- SrAuF5 (space group P-1): PBEsol lattice constant a 4.592 Å, lattice parameter b 4.642 Å, unit-cell edge length c 6.317 Å, density 5.168 g/cc, mean nearest-neighbor separation 2.034 Å
- FrAu2CuSe2 (space group C2/m), -2% uniaxial strain along [010]: r²SCAN lattice constant a 9.303 Å, lattice parameter b 6.426 Å, unit-cell edge length c 6.499 Å, density 7.193 g/cc, mean nearest-neighbor separation 2.586 Å, minimum first-shell coordination distance d_min of Fr 3.723 Å
- zinc blende BeSe, at 20 GPa: r²SCAN lattice constant a 4.864 Å, density 5.078 g/cc, mean nearest-neighbor separation 2.106 Å, minimum first-shell coordination distance d_min of Be 2.106 Å, longest Be bond length in the first coordination shell 2.106 Å, relative volume change -16.33 %; vs experiment: BeSe (sphalerite, F-43m) at ambient pressure: density 4.315 g/cm³; BeSe (zincblende, F-43m) at ambient pressure: a = 5.11 Å
- θ-MnN (space group I4/mmm), -1.5% uniaxial strain along [110]: r²SCAN lattice constant a 2.965 Å, unit-cell edge length c 4.153 Å, density 6.276 g/cc, mean nearest-neighbor separation 2.073 Å, minimum first-shell coordination distance d_min of N 2.073 Å, longest N bond length in the first coordination shell 2.119 Å; vs experiment: unstrained MnN (I4/mmm): a = 2.994, c = 4.175 Å (synchrotron powder X-ray diffraction)
- h-BN, at 4 GPa: r2SCAN+rVV10 lattice constant a 2.495 Å, unit-cell edge length c 6.039 Å, density 2.532 g/cc, mean nearest-neighbor separation 1.440 Å, minimum first-shell coordination distance d_min of B 1.440 Å, longest B bond length in the first coordination shell 1.440 Å; vs experiment: BN (hexagonal (h-BN), P63/mmc) at ambient pressure: a = 2.504, c = 6.66 Å; BN (hexagonal, h-BN, P63/mmc) at ambient pressure: density 2.279 g/cm³ (X-ray density)
- BaS₂ (space group Immm): HSE06 lattice constant a 5.390 Å, lattice parameter b 5.614 Å, unit-cell edge length c 6.046 Å, density 3.657 g/cc, mean nearest-neighbor separation 2.460 Å; vs experiment: BaS2 (YbS2 type, C2/c): density 3.84 g/cm³ (single crystal, X-ray density, X-ray diffraction)
- ordered Ta₁.₅Nb₂.₅Au (space group Amm2), at 8 GPa: r²SCAN lattice constant a 3.415 Å, lattice parameter b 4.370 Å, unit-cell edge length c 22.93 Å, density 13.60 g/cc, mean nearest-neighbor separation 2.773 Å, minimum first-shell coordination distance d_min of Nb 2.773 Å
- ordered In₀.₅Ga₀.₅Sb (space group P3m1): r²SCAN lattice constant a 4.471 Å, unit-cell edge length c 7.399 Å, density 5.548 g/cc, mean nearest-neighbor separation 2.709 Å, mean nearest-neighbour (NN) distance of gallium for a coordination number of 4 2.703 Å
- ordered Sc₀.₇₅Al₀.₂₅N (space group Pm3̄m), at 10 GPa: r²SCAN lattice constant a 4.360 Å, density 4.364 g/cc, mean nearest-neighbor separation 2.180 Å, minimum first-shell coordination distance d_min of Sc 2.180 Å, longest Sc bond length in the first coordination shell 2.180 Å, relative volume change -4.095 %
- AlNbO4 (space group F-43m): r²SCAN lattice constant a 8.273 Å, density 2.157 g/cc, mean nearest-neighbor separation 1.762 Å, minimum first-shell coordination distance d_min of Al 1.747 Å, longest Al bond length in the first coordination shell 1.747 Å
- ZrSeTe (space group C2/m), -1.6% uniaxial strain along [100]: r2SCAN+rVV10 lattice constant a 14.28 Å, lattice parameter b 3.904 Å, unit-cell edge length c 6.724 Å, density 5.821 g/cc, mean nearest-neighbor separation 2.755 Å, minimum first-shell coordination distance d_min of Se 2.678 Å
- BeO₂ (space group Pa3̄): r²SCAN lattice constant a 4.276 Å, density 3.485 g/cc, mean nearest-neighbor separation 1.577 Å
- inverse Heusler Mn₂RuSn: r²SCAN lattice constant a 6.311 Å, density 8.713 g/cc, mean nearest-neighbor separation 2.733 Å
- Hg₆S₂Te₃Se (space group P1): r²SCAN lattice constant a 7.691 Å, lattice parameter b 7.697 Å, unit-cell edge length c 7.707 Å, density 7.700 g/cc, mean nearest-neighbor separation 2.650 Å
- Cu₂CdGeS₂Se₂ (space group Fmm2), -2.4% biaxial strain in the (001) plane: HSE06 lattice constant a 7.768 Å, lattice parameter b 7.830 Å, unit-cell edge length c 11.21 Å, density 5.207 g/cc, mean nearest-neighbor separation 2.329 Å, minimum first-shell coordination distance d_min of S 2.253 Å
- Cd₃ZnSTe₃ (space group R3m), -1.5% biaxial strain in the (11-20) plane: HSE06 lattice constant a 4.408 Å, unit-cell edge length c 43.07 Å, density 5.542 g/cc, mean nearest-neighbor separation 2.647 Å, minimum first-shell coordination distance d_min of S 2.526 Å, longest S bond length in the first coordination shell 2.651 Å
- SrCoO₆Br (space group P312): r²SCAN lattice constant a 4.874 Å, unit-cell edge length c 5.440 Å, density 4.784 g/cc, mean nearest-neighbor separation 1.899 Å, minimum first-shell coordination distance d_min of O 1.818 Å, longest O bond length in the first coordination shell 1.872 Å
- MnCo₂Sn₃ (space group Cmmm): r²SCAN lattice constant a 5.512 Å, lattice parameter b 8.849 Å, unit-cell edge length c 4.363 Å, density 8.255 g/cc, mean nearest-neighbor separation 2.622 Å, minimum first-shell coordination distance d_min of Sn 2.606 Å
- W₂ZnO₄ (space group Fd3̄m): r²SCAN lattice constant a 8.523 Å, density 10.66 g/cc, mean nearest-neighbor separation 1.936 Å, minimum first-shell coordination distance d_min of W 2.121 Å, longest W bond length in the first coordination shell 2.121 Å
- Li2AuGe (space group F-43m): r²SCAN lattice constant a 6.178 Å, density 7.984 g/cc, mean nearest-neighbor separation 2.675 Å; vs experiment: a = 6.17 Å (diffraction)
- BaPt₃ (space group R3̄m): r²SCAN lattice constant a 4.576 Å, unit-cell edge length c 16.29 Å, density 12.19 g/cc, mean nearest-neighbor separation 2.732 Å, minimum first-shell coordination distance d_min of Pt 2.654 Å, longest Pt bond length in the first coordination shell 2.967 Å
- Sr₂Ca₂SbBiO (space group I4mm), +2% uniaxial strain along [001]: r²SCAN lattice constant a 4.795 Å, unit-cell edge length c 17.43 Å, density 4.992 g/cc, mean nearest-neighbor separation 2.805 Å, minimum first-shell coordination distance d_min of Sb 3.313 Å, longest Sb bond length in the first coordination shell 3.462 Å
- AlB2-type ScB2 (space group P6/mmm), -1.5% uniaxial strain along [0001]: PBEsol lattice constant a 3.135 Å, unit-cell edge length c 3.437 Å, density 3.781 g/cc, mean nearest-neighbor separation 2.038 Å, minimum first-shell coordination distance d_min of Sc 2.496 Å, longest Sc bond length in the first coordination shell 2.496 Å; vs experiment: unstrained ScB2 (AlB2 type, P6/mmm): a = 3.146, c = 3.517 Å; unstrained ScB2 (P6/mmm): density 3.65 g/cm³
- TiV₂Mn₃ (space group P4/mmm): r²SCAN (remark: doubtful) lattice constant a 2.969 Å, unit-cell edge length c 9.023 Å, density 6.568 g/cc, mean nearest-neighbor separation 2.557 Å, mean nearest-neighbour (NN) distance of titanium for a coordination number of 14 2.785 Å
- InGaB₂N₄ (space group I4̄2m), +0.8% uniaxial strain along [001]: r²SCAN lattice constant a 4.077 Å, unit-cell edge length c 8.905 Å, density 5.881 g/cc, mean nearest-neighbor separation 1.751 Å, minimum first-shell coordination distance d_min of B 1.666 Å, longest B bond length in the first coordination shell 1.666 Å
- Ag₂PbBr₄ (space group C2/m), +1.5% biaxial strain in the (010) plane: PBEsol lattice constant a 13.62 Å, lattice parameter b 4.421 Å, unit-cell edge length c 7.575 Å, density 5.582 g/cc, mean nearest-neighbor separation 2.660 Å, minimum first-shell coordination distance d_min of Pb 3.012 Å
- NbGaF6 (space group R-3): r²SCAN lattice constant a 6.326 Å, unit-cell edge length c 15.68 Å, density 2.536 g/cc, mean nearest-neighbor separation 1.995 Å
- CaFeC (space group P4/nmm): r²SCAN lattice constant a 3.444 Å, unit-cell edge length c 8.082 Å, density 3.740 g/cc, mean nearest-neighbor separation 2.233 Å, mean nearest-neighbour (NN) distance of calcium for a coordination number of 13 3.086 Å
- BaYF₅ (space group P4/mmm): r²SCAN lattice constant a 3.859 Å, unit-cell edge length c 6.627 Å, density 5.405 g/cc, mean nearest-neighbor separation 2.417 Å
- CaCrOS (space group Cmc21): PBEsol lattice constant a 3.683 Å, lattice parameter b 6.358 Å, unit-cell edge length c 11.15 Å, density 3.563 g/cc, mean nearest-neighbor separation 2.071 Å
- AgMnInS₃ (space group P1), +1% biaxial strain in the (001) plane: PBEsol lattice constant a 4.003 Å, lattice parameter b 5.716 Å, unit-cell edge length c 6.864 Å, density 4.575 g/cc, mean nearest-neighbor separation 2.390 Å, minimum first-shell coordination distance d_min of S 2.327 Å
- NaS (space group R3m): HSE06 lattice constant a 4.440 Å, unit-cell edge length c 16.00 Å, density 2.008 g/cc, mean nearest-neighbor separation 2.488 Å; vs experiment: NaS (α, Na2O2 type, P-62m): density 2.01 g/cm³